First-principles data

r2SCAN predicts that the (11-20) surface of Ta2AsP (P-6m2) (6.6 Å film) has an ionisation energy of 4.5 eV.
PBE gives Cs2Y2Cd2TeSe5 (Amm2) an average bond length from Te to its 3 closest atoms of 2.950 Å.
revPBE gives delta-HfN (001) (11.3 Å thick) a WF of 1.9 eV. When HfN (Fm-3m) is measured, the work function is 3.7 eV.
revPBE gives Pb4SnSeTe4 (Imm2, no. 44) a calculated electronic band gap of 0.6 eV.
MACE-MPA-0+D3(BJ) (machine-learned potential) gives Na2BaMgP2O8 (P-3, no. 147) an E_f of -2.8 eV/atom.
PBE gives TiOHCl (Pmm2, no. 25) a density of states within about 0.4 eV of the Fermi energy of 0.374 states/eV per atom, a DOS spin polarization near EF of 8.59 % and a largest local spin magnetic moment μ_spin of 1.417 Bohr magnetons.
r2SCAN gives RuFe2Ni (110) (P4/mmm, no. 123) (8.4 Å thick) a net magnetic moment μ of 2.1 μB/atom.
r2SCAN predicts that a neutral Ti vacancy in TiTaW (Imma) (36-atom cell) has a density of states within about 0.4 eV of the Fermi energy of 0.755 states/eV per atom.
PBEsol gives La4Pb3 (I-43d, no. 220) a density of states within about 0.4 eV of the Fermi energy of 0.692 states/eV per atom.
LDA predicts that rock salt PbSe (110) (8.7 Å thick) has an ionisation energy of 4.8 eV.
r2SCAN gives 2H-Ag a density of states within about 0.4 eV of the Fermi energy of 0.266 states/eV per atom.
PET-OMat-S (machine-learned potential) gives KO3Br (11-20) (R3m, no. 160) (9.1 Å thick) a surface energy γ of 0.1 J/m2.
PBEsol gives hcp Tb (P63/mmc, no. 194) a density of states within about 0.2 eV of the Fermi energy of 6.454 states/eV per atom, an average Fermi velocity of 0.766 10⁵ m/s, a DOS spin polarization near EF of -74.88 % and a largest local spin magnetic moment μ_spin of 5.760 Bohr magnetons. When Tb (P63/mmc) is measured, the ordered moment is 9.5 μB (hcp, for Tb, neutron diffraction).
PBE+D3(BJ) gives a freestanding sheet of InGa3Te2SeS (remark: doubtful) an ionisation energy of 5.4 eV.
PET-OMat-S (machine-learned potential) gives TiNbGe2Si2 (C2) a bulk elastic modulus of 140 GPa.
PBE0@PBE gives beta-NaFeO2-type LiInSe2 (010) (17.1 Å thick) a calculated electronic band gap of 3.3 eV. Measurements on bulk LiInSe2 (Pna21) find a band gap of 2.83 eV (300 K, UV-vis-NIR transmission).